Relaxed structures from a DFT study of Ag on Nb's site in LiNbO3 (R3c)

They can include metastable forms and reference structures, such as a clean host or a free molecule. Learned potentials proposed many of the starting structures, and made any amorphous part.

A periodic cell (AgLi38Nb37O114, charge -1, atomic moments summing to 0.9 μB), relaxed in r2SCAN with forces of up to 0.10 eV/Å left:
190
Lattice="7.7065 10.3818 4.6279 12.8441 -1.4831 -4.6279 -5.1376 11.8649 -4.6279" pbc="T T T"
Li 7.727 10.413 -9.203
O 8.612 11.803 -7.784
O 8.416 8.95 -7.646
O 6.108 10.49 -7.648
Li 5.178 8.893 -6.881
Li 10.256 8.953 -6.898
Li 7.696 13.302 -6.91
Ag 7.707 10.377 -6.344
Nb 10.271 5.94 -6.235
Nb 2.57 10.374 -6.229
Nb 10.277 14.827 -6.237
O 12.16 3.025 -5.366
O 9.277 4.565 -5.366
O 6.801 5.745 -5.361
O 11.944 5.758 -5.361
O 1.563 9.017 -5.364
O 11.842 9.028 -5.361
O -0.895 10.202 -5.362
O 1.881 11.925 -5.366
O 12.164 11.926 -5.367
O 7.007 11.97 -5.366
O 4.147 13.471 -5.368
O 6.809 14.649 -5.362
O 11.957 14.657 -5.359
O 9.594 16.374 -5.366
O 11.852 17.92 -5.361
O 4.409 7.435 -5.349
O 9.577 7.453 -5.34
O 6.595 8.852 -5.344
O 4.217 10.212 -5.328
O 9.429 10.213 -5.346
O 9.309 13.471 -5.346
Li 5.159 11.849 -4.658
Li 10.262 11.857 -4.654
Li 10.276 2.97 -4.624
Li 2.554 7.418 -4.605
Li 7.694 7.412 -4.64
Li 12.827 7.426 -4.616
Li 0.001 11.863 -4.621
Li 7.708 16.301 -4.62
Li 12.843 16.314 -4.617
Nb 10.279 0.004 -3.912
Nb 12.86 4.448 -3.931
Nb 7.707 4.453 -3.927
Nb -0.012 8.889 -3.924
Nb 5.202 8.896 -3.94
Nb 10.215 8.938 -3.948
Nb 2.576 13.342 -3.927
Nb 7.7 13.282 -3.95
Nb 12.836 13.345 -3.923
Nb -2.549 13.373 -3.93
Nb 10.27 17.802 -3.926
Nb 15.403 17.801 -3.906
O 5.83 1.539 -3.053
O 10.957 1.542 -3.053
O 3.564 3.083 -3.054
O 8.699 3.085 -3.054
O 6.029 4.269 -3.053
O 11.173 4.27 -3.054
O 13.524 5.995 -3.051
O 11.259 7.565 -3.056
O 3.447 8.682 -3.057
O 0.896 13.17 -3.054
O -1.854 14.918 -3.058
O 8.367 14.871 -3.06
O 13.525 14.885 -3.051
O 6.121 16.432 -3.051
O 11.261 16.429 -3.055
O 8.595 17.616 -3.051
O 13.73 17.611 -3.052
O 8.594 -0.18 -3.048
O 13.839 3.086 -3.042
O 3.247 5.968 -3.037
O 8.389 5.986 -3.041
O 0.973 7.529 -3.046
O 6.109 7.505 -2.991
O -1.693 8.73 -3.043
O 8.573 8.721 -3.031
O 13.737 8.727 -3.047
O 0.679 10.432 -3.049
O 5.83 10.429 -3.025
O 10.958 10.443 -3.039
O 16.1 10.44 -3.047
O -1.574 11.995 -3.049
O 3.56 11.98 -3.045
O 8.694 11.969 -3.024
O 13.834 11.983 -3.047
O 6.021 13.16 -3.046
O 11.163 13.166 -3.045
O 16.303 13.168 -3.047
O 3.252 14.887 -3.046
O 0.993 16.435 -3.038
O 16.398 16.428 -3.048
O 3.461 17.619 -3.041
O 10.965 19.334 -3.039
Li 7.71 1.482 -2.306
Li 0 5.931 -2.303
Li 5.129 5.919 -2.29
Li 10.281 5.946 -2.319
Li 15.407 5.941 -2.303
Li 2.575 10.362 -2.322
Li 7.705 10.377 -2.297
Li 12.839 10.382 -2.307
Li 0.01 14.831 -2.302
Li 5.137 14.824 -2.309
Li 10.254 14.824 -2.319
Li 15.406 14.827 -2.305
Li 7.704 19.274 -2.303
Nb 0.008 2.966 -1.607
Nb 5.146 2.971 -1.615
Nb 10.28 2.975 -1.611
Nb 2.587 7.442 -1.631
Nb 7.693 7.407 -1.601
Nb 12.819 7.42 -1.626
Nb 17.988 7.417 -1.601
Nb -0.005 11.861 -1.614
Nb 5.135 11.868 -1.611
Nb 10.28 11.857 -1.607
Nb 15.411 11.862 -1.61
Nb 2.569 16.315 -1.605
Nb 7.709 16.291 -1.627
Nb 12.822 16.309 -1.6
Nb 5.134 20.771 -1.604
O 4.161 1.6 -0.757
O 1.7 2.813 -0.768
O 1.894 0.068 -0.742
O 6.82 2.791 -0.734
O 4.462 4.511 -0.733
O 9.586 4.51 -0.736
O 6.719 6.041 -0.712
O 11.846 6.049 -0.737
O 1.571 6.067 -0.74
O 4.244 7.236 -0.718
O 9.381 7.235 -0.729
O 14.506 7.237 -0.736
O 1.879 8.961 -0.731
O 7.02 8.952 -0.718
O 12.156 8.961 -0.732
O 17.302 8.956 -0.719
O 4.143 10.5 -0.734
O 9.283 10.497 -0.724
O 14.419 10.497 -0.736
O 19.557 10.505 -0.734
O 1.675 11.688 -0.736
O 6.81 11.684 -0.724
O 11.955 11.687 -0.729
O 17.086 11.686 -0.728
O 4.449 13.406 -0.731
O 9.586 13.397 -0.736
O 14.725 13.402 -0.735
O 6.706 14.942 -0.736
O 11.842 14.929 -0.741
O 1.578 14.951 -0.731
O 4.245 16.136 -0.731
O 9.38 16.13 -0.737
O 7.022 17.842 -0.739
O 1.887 17.859 -0.727
O 4.139 19.413 -0.715
O 1.68 20.597 -0.717
Li 7.708 4.445 0.02
Li 2.575 4.471 -0.001
Li 5.136 8.901 0.016
Li 10.274 8.895 0.012
Li 15.41 8.895 0.01
Li 2.566 13.347 0.01
Li 7.703 13.344 0.007
Li 12.845 13.344 0.009
Li 5.135 17.798 0.008
Nb 5.138 5.935 0.712
Nb 10.274 5.935 0.703
Nb 2.567 10.383 0.7
Nb 7.706 10.38 0.709
Nb 12.845 10.379 0.706
Nb 5.139 14.83 0.707
Nb 10.269 14.826 0.702
O 3.46 5.767 1.582
O 5.827 7.475 1.592
O 10.958 7.473 1.583
O 3.563 9.025 1.587
O 8.696 9.015 1.587
O 13.832 9.013 1.576
O 6.029 10.205 1.589
O 11.166 10.201 1.58
O 8.393 11.92 1.582
O 6.128 13.466 1.582
O 8.586 14.649 1.569
O 5.821 16.372 1.578
Li 7.71 7.415 2.336
Li 5.139 11.867 2.331
Li 10.282 11.867 2.316

A periodic cell (AgLi38Nb37O114, charge +1, atomic moments summing to 0.8 μB), relaxed in r2SCAN:
190
Lattice="7.7065 10.3818 4.6279 12.8441 -1.4831 -4.6279 -5.1376 11.8649 -4.6279" pbc="T T T"
O 6.112 10.448 -7.695
O 8.542 11.739 -7.685
O 8.43 8.978 -7.649
Li 10.314 8.819 -7.011
Li 5.156 8.886 -6.884
Li 7.682 13.344 -6.9
Ag 7.639 10.423 -6.416
Nb 10.281 5.932 -6.238
Nb 2.561 10.383 -6.232
Nb 10.276 14.844 -6.233
O 12.154 3.033 -5.361
O 9.281 4.585 -5.356
O 6.821 5.752 -5.354
O 4.474 7.472 -5.361
O 9.596 7.522 -5.39
O 1.572 9.017 -5.356
O 6.671 9.006 -5.408
O 11.76 9.07 -5.381
O -0.896 10.213 -5.353
O 1.871 11.924 -5.358
O 12.158 11.941 -5.365
O 6.921 11.994 -5.438
O 4.117 13.471 -5.357
O 9.286 13.484 -5.362
O 6.797 14.624 -5.366
O 11.956 14.658 -5.356
O 9.595 16.38 -5.352
O 11.944 5.776 -5.347
O 4.221 10.22 -5.345
O 11.863 17.911 -5.348
O 9.259 10.393 -5.248
Li 7.714 7.468 -4.674
Li 10.269 2.994 -4.629
Li 2.585 7.416 -4.618
Li 12.864 7.425 -4.631
Li 0.004 11.86 -4.631
Li 5.123 11.858 -4.646
Li 10.319 11.975 -4.597
Li 7.707 16.292 -4.612
Li 12.848 16.311 -4.617
Nb 7.696 13.306 -3.956
Nb 10.242 0.052 -3.947
Nb 12.847 4.449 -3.915
Nb 7.7 4.462 -3.914
Nb 10.297 8.823 -3.894
Nb 0.007 8.889 -3.931
Nb 5.169 8.932 -3.937
Nb 2.561 13.344 -3.919
Nb -2.566 13.358 -3.923
Nb 12.851 13.359 -3.924
Nb 10.29 17.791 -3.902
Nb 15.398 17.797 -3.909
O 10.956 1.538 -3.053
O 8.701 3.083 -3.053
O 6.149 7.545 -3.067
O -1.678 8.698 -3.065
O 3.477 8.713 -3.058
O 8.597 8.725 -3.06
O 13.72 8.701 -3.056
O 10.952 10.415 -3.069
O 8.704 11.918 -3.116
O 0.859 13.159 -3.053
O 6.022 13.157 -3.056
O 11.164 13.158 -3.066
O 8.367 14.851 -3.054
O 8.593 -0.171 -3.046
O 5.806 1.537 -3.044
O 3.548 3.077 -3.042
O 13.837 3.088 -3.043
O 6.026 4.271 -3.036
O 11.168 4.265 -3.036
O 3.249 5.978 -3.048
O 8.404 5.986 -3.039
O 13.531 5.986 -3.029
O 0.998 7.537 -3.049
O 11.258 7.492 -3.02
O 0.651 10.439 -3.032
O 16.095 10.43 -3.037
O 5.826 10.453 -3.035
O -1.649 11.984 -3.011
O 3.541 11.987 -3.035
O 13.838 11.983 -3.043
O 16.304 13.169 -3.038
O -1.887 14.889 -3.043
O 3.238 14.887 -3.04
O 13.536 14.893 -3.042
O 0.993 16.445 -3.038
O 6.129 16.431 -3.046
O 11.28 16.422 -3.036
O 16.398 16.447 -3.035
O 3.462 17.624 -3.032
O 8.611 17.604 -3.04
O 13.74 17.626 -3.038
O 10.966 19.333 -3.026
Li 7.688 1.489 -2.301
Li 0.007 5.936 -2.303
Li 5.137 5.945 -2.318
Li 10.273 5.908 -2.27
Li 15.422 5.927 -2.296
Li 2.568 10.367 -2.312
Li 7.703 10.367 -2.314
Li 12.841 10.365 -2.317
Li -0.001 14.844 -2.307
Li 5.137 14.825 -2.313
Li 10.264 14.812 -2.319
Li 15.419 14.834 -2.297
Li 7.707 19.269 -2.304
Nb -0.016 2.969 -1.608
Nb 5.125 2.97 -1.605
Nb 10.249 2.974 -1.604
Nb 2.582 7.422 -1.615
Nb 7.7 7.414 -1.611
Nb 12.875 7.4 -1.581
Nb 17.994 7.403 -1.598
Nb 10.28 11.841 -1.62
Nb 0.003 11.889 -1.611
Nb 5.138 11.872 -1.601
Nb 15.386 11.864 -1.614
Nb 2.574 16.319 -1.603
Nb 7.703 16.297 -1.613
Nb 12.842 16.296 -1.59
Nb 5.136 20.777 -1.599
O 11.952 11.669 -0.752
O 9.591 13.384 -0.752
O 1.876 0.073 -0.737
O 4.127 1.605 -0.706
O 1.652 2.79 -0.708
O 6.795 2.788 -0.726
O 4.445 4.507 -0.728
O 9.585 4.508 -0.724
O 11.863 6.046 -0.713
O 1.571 6.067 -0.733
O 6.712 6.053 -0.734
O 4.255 7.241 -0.734
O 9.381 7.232 -0.731
O 14.544 7.244 -0.713
O 12.16 8.946 -0.733
O 17.317 8.939 -0.695
O 1.892 8.964 -0.741
O 7.023 8.958 -0.736
O 4.135 10.512 -0.725
O 9.278 10.494 -0.739
O 14.423 10.496 -0.728
O 19.545 10.502 -0.74
O 1.645 11.687 -0.712
O 6.814 11.69 -0.73
O 17.088 11.679 -0.723
O 4.45 13.413 -0.728
O 14.728 13.4 -0.725
O 6.709 14.947 -0.725
O 11.858 14.935 -0.722
O 1.576 14.954 -0.729
O 4.245 16.145 -0.724
O 9.386 16.116 -0.743
O 7.03 17.847 -0.737
O 1.895 17.865 -0.713
O 4.149 19.428 -0.695
O 1.69 20.586 -0.729
Li 2.56 4.462 0.007
Li 7.695 4.451 0.018
Li 5.14 8.905 0.007
Li 10.27 8.894 0.01
Li 15.422 8.896 0.026
Li 2.572 13.348 0.013
Li 7.707 13.341 0.004
Li 12.839 13.332 0.017
Li 5.143 17.806 0.01
Nb 5.136 5.936 0.708
Nb 10.276 5.943 0.718
Nb 2.572 10.367 0.718
Nb 7.704 10.378 0.709
Nb 12.838 10.371 0.709
Nb 5.133 14.831 0.71
Nb 10.265 14.824 0.705
O 3.46 5.759 1.582
O 5.824 7.474 1.591
O 10.957 7.477 1.596
O 3.56 9.014 1.599
O 8.698 9.018 1.587
O 13.832 9.011 1.581
O 6.028 10.197 1.586
O 11.16 10.206 1.581
O 8.383 11.921 1.585
O 6.123 13.468 1.586
O 8.592 14.646 1.58
O 5.814 16.373 1.601
Li 7.71 7.42 2.327
Li 5.139 11.855 2.309
Li 10.261 11.86 2.318
Li 7.706 10.395 4.61

A periodic cell (AgLi38Nb37O114, charge +3, atomic moments summing to 0.9 μB), relaxed in r2SCAN:
190
Lattice="7.7065 10.3818 4.6279 12.8441 -1.4831 -4.6279 -5.1376 11.8649 -4.6279" pbc="T T T"
O 8.484 8.895 -7.733
O 6.219 10.505 -7.692
Li 5.173 8.942 -6.924
Li 10.297 8.953 -6.933
Ag 7.808 10.233 -6.453
O 8.545 12.658 -6.409
Nb 10.417 15.06 -6.431
Nb 10.273 5.97 -6.282
Nb 2.577 10.376 -6.238
O 7.467 12.05 -5.661
O 9.319 4.552 -5.351
O 6.827 5.744 -5.375
O 11.953 5.782 -5.376
O 6.518 8.719 -5.426
O 1.552 9.04 -5.355
O 11.86 9.025 -5.353
O 9.469 10.137 -5.409
O 4.24 10.221 -5.35
O 1.925 11.95 -5.368
O 12.165 11.936 -5.357
O 9.333 13.367 -5.426
O 6.838 14.606 -5.385
O 11.927 14.654 -5.379
O 11.826 17.916 -5.381
O 12.18 3.01 -5.328
O 9.575 7.428 -5.335
O 4.451 7.464 -5.329
O -0.905 10.235 -5.35
O 4.162 13.467 -5.331
O 9.572 16.348 -5.345
Li 7.689 16.359 -4.664
Li 10.312 2.933 -4.616
Li 2.56 7.444 -4.605
Li 7.699 7.398 -4.624
Li 12.833 7.468 -4.608
Li 0.136 11.778 -4.639
Li 10.307 11.784 -4.6
Li 12.826 16.311 -4.606
Li 4.935 11.842 -4.521
Nb -2.211 13.398 -4.191
Nb 7.816 4.485 -3.997
Nb 12.852 4.573 -3.973
Nb 10.244 8.928 -3.952
Nb 15.379 17.733 -3.954
Nb 10.279 -0.017 -3.92
Nb -0.001 8.914 -3.913
Nb 5.147 8.92 -3.897
Nb 12.83 13.344 -3.914
Nb 2.541 13.367 -3.916
Nb 10.263 17.815 -3.914
Nb 7.676 13.456 -3.827
O 5.838 1.583 -3.072
O 10.894 1.551 -3.053
O 13.923 3.205 -3.109
O 6.055 4.347 -3.073
O 8.403 6.007 -3.054
O 13.54 6.064 -3.053
O 11.267 7.563 -3.053
O 3.428 8.736 -3.062
O 8.559 8.735 -3.051
O 0.668 10.479 -3.061
O 5.864 10.506 -3.133
O 10.928 10.461 -3.062
O 16.1 10.46 -3.054
O 8.658 12.03 -3.064
O 0.875 13.194 -3.051
O 5.998 13.201 -3.08
O 11.136 13.184 -3.066
O -1.914 14.894 -3.054
O 13.509 14.902 -3.057
O 16.405 16.394 -3.06
O 13.733 17.626 -3.061
O 8.612 -0.196 -3.043
O 3.576 3.113 -3.027
O 8.702 3.111 -3.014
O 11.238 4.237 -3.015
O 3.25 6.011 -3.048
O 0.977 7.561 -3.042
O 6.104 7.564 -2.973
O -1.694 8.737 -3.036
O 13.734 8.766 -3.026
O -1.61 12.03 -3.03
O 3.557 12.007 -3.046
O 13.83 12.007 -3.029
O 16.319 13.172 -3.045
O 3.249 14.909 -3.047
O 8.451 14.924 -3.031
O 0.983 16.443 -3.045
O 6.148 16.447 -3.049
O 11.273 16.46 -3.043
O 3.466 17.632 -3.038
O 8.593 17.638 -3.03
O 10.961 19.345 -3.036
Li 12.583 2.094 -2.566
Li 5.118 6.023 -2.362
Li 7.715 1.45 -2.321
Li 0.028 5.944 -2.324
Li 10.31 5.952 -2.294
Li 15.394 6.075 -2.316
Li 2.553 10.403 -2.316
Li 7.709 10.432 -2.327
Li 12.823 10.415 -2.299
Li 0.005 14.835 -2.255
Li 15.388 14.807 -2.349
Li 5.126 14.869 -2.286
Li 10.313 14.859 -2.284
Li 7.702 19.319 -2.304
Nb 5.283 3.144 -1.753
Nb -0.017 2.971 -1.601
Nb 10.22 2.988 -1.58
Nb 17.962 7.411 -1.618
Nb 2.586 7.466 -1.616
Nb 7.741 7.483 -1.625
Nb 12.812 7.463 -1.599
Nb -0.008 11.874 -1.6
Nb 5.118 11.869 -1.591
Nb 10.261 11.887 -1.612
Nb 15.425 11.86 -1.601
Nb 2.581 16.296 -1.607
Nb 12.844 16.317 -1.605
Nb 7.697 16.369 -1.577
Nb 5.125 20.801 -1.578
O 4.323 1.571 -0.769
O 1.568 6.09 -0.77
O 1.665 20.542 -0.755
O 1.663 2.745 -0.657
O 6.852 2.824 -0.746
O 4.447 4.498 -0.725
O 9.6 4.53 -0.711
O 6.745 6.043 -0.745
O 11.833 6.083 -0.731
O 4.256 7.249 -0.743
O 14.499 7.239 -0.729
O 9.38 7.262 -0.711
O 17.312 8.944 -0.707
O 1.879 8.987 -0.727
O 7.017 8.966 -0.713
O 12.143 8.994 -0.711
O 4.15 10.5 -0.747
O 9.265 10.522 -0.746
O 14.417 10.517 -0.724
O 19.586 10.491 -0.707
O 1.679 11.71 -0.737
O 6.808 11.701 -0.748
O 11.932 11.703 -0.736
O 17.108 11.662 -0.729
O 4.462 13.414 -0.736
O 9.588 13.425 -0.723
O 14.753 13.412 -0.728
O 1.567 14.962 -0.728
O 6.724 14.962 -0.745
O 11.85 14.958 -0.738
O 4.25 16.136 -0.73
O 9.373 16.166 -0.71
O 1.875 17.845 -0.734
O 6.995 17.888 -0.714
O 4.145 19.418 -0.737
O 1.86 0.09 -0.615
Li 2.514 4.49 -0.11
Li 12.854 13.349 -0.08
Li 7.763 4.465 0.038
Li 5.12 8.924 0.018
Li 10.263 8.94 0.03
Li 15.399 8.906 0.005
Li 2.57 13.367 0.017
Li 7.711 13.36 0.012
Li 5.126 17.807 -0.005
Nb 5.281 5.967 0.62
Nb 10.29 5.971 0.737
Nb 2.545 10.411 0.706
Nb 7.694 10.408 0.708
Nb 12.841 10.405 0.718
Nb 5.151 14.839 0.717
Nb 10.272 14.854 0.711
O 3.507 5.868 1.564
O 5.847 7.491 1.562
O 10.954 7.508 1.615
O 13.83 9.049 1.591
O 3.574 9.053 1.569
O 8.704 9.068 1.607
O 6.031 10.226 1.595
O 11.164 10.242 1.614
O 8.394 11.947 1.573
O 6.144 13.469 1.595
O 8.618 14.654 1.617
O 5.848 16.37 1.579
Li 10.263 11.911 2.089
Li 7.727 7.446 2.319
Li 5.128 11.873 2.315
Li 7.639 10.292 4.478

A periodic cell (AgLi38Nb37O114, charge +5, atomic moments summing to 0.8 μB), relaxed in r2SCAN with forces of up to 0.17 eV/Å left:
190
Lattice="7.7065 10.3818 4.6279 12.8441 -1.4831 -4.6279 -5.1376 11.8649 -4.6279" pbc="T T T"
O 8.468 8.904 -7.754
O 6.219 10.487 -7.734
Li 10.319 8.837 -7.038
Li 5.167 9.01 -6.953
Ag 7.788 10.273 -6.527
O 8.541 12.687 -6.448
Nb 10.421 15.063 -6.44
Nb 10.27 5.957 -6.281
Nb 2.574 10.36 -6.237
O 7.438 12.079 -5.74
O 9.294 4.567 -5.355
O 6.809 5.752 -5.374
O 11.936 5.789 -5.366
O 9.58 7.485 -5.38
O 6.507 8.705 -5.435
O 11.768 9.044 -5.373
O -0.917 10.229 -5.353
O 4.245 10.208 -5.365
O 9.379 10.275 -5.359
O 1.917 11.932 -5.368
O 9.32 13.371 -5.443
O 6.826 14.591 -5.389
O 11.927 14.65 -5.381
O 11.829 17.898 -5.37
O 12.167 3.002 -5.321
O 4.445 7.456 -5.338
O 1.55 9.027 -5.348
O 12.156 11.945 -5.349
O 4.134 13.461 -5.325
O 9.575 16.345 -5.342
Li 0.134 11.758 -4.67
Li 7.69 16.334 -4.663
Li 12.829 16.303 -4.693
Li 10.301 2.945 -4.62
Li 2.559 7.407 -4.623
Li 7.717 7.415 -4.61
Li 12.865 7.462 -4.639
Li 4.903 11.833 -4.513
Li 10.343 11.867 -4.547
Nb -2.238 13.412 -4.184
Nb 7.8 4.466 -3.98
Nb 12.85 4.564 -3.969
Nb 15.463 17.729 -4.045
Nb 10.25 -0.003 -3.944
Nb 10.315 8.824 -3.912
Nb 0.002 8.891 -3.923
Nb 5.13 8.917 -3.887
Nb 2.515 13.355 -3.923
Nb 12.842 13.353 -3.915
Nb 10.276 17.784 -3.898
Nb 7.654 13.434 -3.848
O 8.598 -0.218 -3.051
O 5.816 1.564 -3.083
O 13.927 3.207 -3.112
O 6.023 4.324 -3.1
O 3.255 5.995 -3.088
O 8.401 5.998 -3.067
O -1.706 8.692 -3.069
O 3.414 8.729 -3.069
O 8.561 8.738 -3.106
O 10.918 10.432 -3.075
O 16.079 10.445 -3.06
O 0.61 10.472 -3.054
O 5.847 10.499 -3.132
O 8.667 12.003 -3.113
O 0.822 13.17 -3.066
O 5.981 13.178 -3.092
O 11.141 13.19 -3.073
O -1.908 14.907 -3.066
O 3.226 14.895 -3.053
O 0.981 16.442 -3.058
O 16.379 16.402 -3.056
O 13.729 17.668 -3.11
O 10.871 1.539 -3.05
O 3.545 3.101 -3.022
O 8.692 3.099 -3.014
O 11.238 4.215 -3.014
O 13.537 6.055 -3.044
O 0.971 7.54 -3.048
O 11.252 7.497 -3.018
O 6.103 7.56 -2.988
O 13.709 8.729 -3.043
O -1.758 12.042 -2.955
O 3.524 12.004 -3.04
O 13.823 12.003 -3.026
O 16.311 13.155 -3.047
O 8.42 14.9 -3.044
O 13.518 14.909 -3.048
O 6.144 16.435 -3.048
O 11.265 16.411 -3.006
O 3.462 17.622 -3.042
O 8.603 17.616 -3.03
O 10.964 19.318 -3.023
Li 12.563 2.111 -2.595
Li 5.115 6.014 -2.383
Li 7.694 1.434 -2.323
Li 0.005 5.942 -2.312
Li 10.297 5.899 -2.257
Li 15.405 6.054 -2.316
Li 2.52 10.392 -2.316
Li 7.705 10.424 -2.337
Li 12.83 10.389 -2.314
Li 0 14.847 -2.268
Li 15.4 14.778 -2.336
Li 5.115 14.856 -2.295
Li 10.235 14.85 -2.349
Li 7.701 19.289 -2.31
Nb 5.249 3.125 -1.753
Nb 12.961 16.482 -1.749
Nb -0.044 2.957 -1.594
Nb 10.208 2.973 -1.573
Nb 2.581 7.448 -1.626
Nb 12.86 7.43 -1.566
Nb 17.956 7.397 -1.62
Nb 7.74 7.481 -1.643
Nb -0.033 11.897 -1.613
Nb 5.105 11.861 -1.592
Nb 10.279 11.857 -1.63
Nb 15.412 11.851 -1.614
Nb 2.582 16.284 -1.622
Nb 7.69 16.349 -1.583
Nb 5.144 20.828 -1.615
O 4.305 1.551 -0.759
O 6.823 2.807 -0.754
O 6.747 6.045 -0.761
O 1.555 6.083 -0.778
O 4.252 7.233 -0.765
O 9.262 10.534 -0.753
O 6.798 11.698 -0.759
O 11.935 11.679 -0.751
O 9.648 13.448 -0.755
O 1.667 20.541 -0.787
O 4.437 4.492 -0.735
O 9.593 4.522 -0.719
O 11.848 6.066 -0.719
O 14.529 7.236 -0.706
O 9.379 7.252 -0.727
O 17.303 8.929 -0.711
O 1.877 8.973 -0.743
O 7.025 8.969 -0.733
O 12.145 8.971 -0.721
O 4.126 10.497 -0.747
O 14.413 10.504 -0.723
O 19.566 10.477 -0.716
O 1.622 11.688 -0.73
O 17.101 11.651 -0.735
O 4.453 13.41 -0.739
O 14.764 13.408 -0.735
O 11.961 14.94 -0.677
O 1.558 14.957 -0.734
O 6.72 14.951 -0.737
O 4.242 16.13 -0.731
O 9.384 16.128 -0.734
O 1.866 17.839 -0.744
O 7.002 17.877 -0.73
O 4.146 19.407 -0.743
O 1.857 0.081 -0.643
O 1.637 2.729 -0.639
Li 2.504 4.488 -0.106
Li 7.747 4.455 0.024
Li 5.118 8.913 0.002
Li 10.252 8.927 0.008
Li 15.413 8.895 0.013
Li 7.699 13.338 -0.004
Li 12.9 13.289 -0.049
Li 2.563 13.351 0.01
Li 5.161 17.783 -0.019
Nb 5.276 5.961 0.608
Nb 10.286 5.961 0.735
Nb 2.538 10.386 0.706
Nb 7.679 10.407 0.704
Nb 12.852 10.375 0.704
Nb 5.141 14.828 0.715
Nb 10.213 14.833 0.728
O 5.835 7.489 1.545
O 3.509 5.87 1.56
O 10.949 7.494 1.609
O 3.561 9.038 1.571
O 13.827 9.025 1.592
O 8.694 9.066 1.593
O 6.018 10.219 1.582
O 11.156 10.223 1.6
O 8.381 11.956 1.56
O 6.127 13.462 1.602
O 8.583 14.661 1.629
O 5.82 16.366 1.591
Li 10.244 11.892 2.088
Li 7.716 7.45 2.25
Li 5.108 11.855 2.29
Li 7.634 10.289 4.426

A periodic cell (AgLi16Nb15O48, charge +6, net moment 2 μB), relaxed in HSE06 with forces of up to 0.27 eV/Å left:
80
Lattice="-5.1376 -8.8986 0 -10.2753 0 0 -5.1376 -2.9662 -9.2559" pbc="T T T"
Li -12.741 -7.462 -9.199
Nb -17.726 -10.199 -8.941
Nb -15.274 -6.022 -8.667
Nb -10.274 -5.878 -8.587
Nb -12.869 -10.406 -8.545
O -6.588 -2.877 -7.773
O -14.488 -10.686 -7.656
O -9.164 -7.147 -7.7
O -6.715 -6.028 -7.696
O -14.645 -4.494 -7.739
O -9.756 -4.34 -7.665
O -17.409 -8.909 -7.643
O -12.254 -8.935 -7.612
O -14.404 -7.29 -7.634
O -11.825 -6.315 -7.623
O -12.188 -2.686 -7.476
Li -10.57 -8.252 -7.244
Li -7.699 -4.31 -7
Li -15.402 -9.004 -6.917
Li -12.777 -4.696 -6.906
Ag -5.044 -3.1 -6.602
Nb -7.492 -7.166 -6.463
O -9.341 -9.617 -6.261
Nb -12.913 -7.501 -6.182
Nb -10.249 -3.004 -6.171
O -10.414 -10.173 -5.698
O -16.077 -10.377 -5.362
O -8.745 -8.829 -5.397
O -16.364 -7.683 -5.386
O -11.354 -4.301 -5.354
O -13.794 -3.183 -5.368
O -13.88 -8.802 -5.303
O -11.195 -7.763 -5.314
O -13.449 -5.953 -5.325
O -8.317 -5.931 -5.33
O -6.346 -4.649 -5.344
O -8.662 -3.208 -5.282
Li -10.276 -5.957 -4.837
Li -15.352 -5.995 -4.614
Li -12.72 -1.61 -4.482
Li -7.994 -1.536 -4.474
Nb -15.476 -8.905 -3.915
Nb -12.8 -4.574 -3.858
Nb -7.675 -4.434 -3.855
Nb -10.37 -8.787 -3.722
O -6.844 -9.17 -3.076
O -14.867 -7.377 -3.056
O -4.231 -4.703 -3.099
O -12.258 -2.976 -3.054
O -7.046 -2.888 -3.085
O -4.215 -1.3 -3.104
O -12.011 -9.07 -2.953
O -9.564 -7.357 -2.979
O -11.832 -5.853 -2.951
O -9.41 -4.629 -3.013
O -9.293 -1.283 -2.974
O -6.791 -5.772 -2.89
Li -12.992 -7.393 -2.606
Li -10.345 -2.868 -2.461
Li -5.094 -2.977 -2.394
Li -7.671 -7.5 -2.294
Nb -10.121 -5.79 -1.671
Nb -5.25 -5.924 -1.635
Nb -2.559 -1.51 -1.625
Nb -7.739 -1.439 -1.549
O -3.643 -2.768 -0.769
O -11.205 -1.803 -0.793
O -8.274 -8.867 -0.73
O -11.109 -7.332 -0.708
O -6.105 -7.242 -0.674
O -13.747 -6.175 -0.734
O -8.613 -6.151 -0.667
O -5.745 -4.421 -0.692
O -8.68 -2.874 -0.727
O -6.121 -1.664 -0.684
O -13.501 -8.863 -0.557
O -10.96 -4.49 -0.638
Li -10.41 -0.097 -0.27
Li -2.677 -4.354 -0.193
Li -4.938 -0.081 -0.057
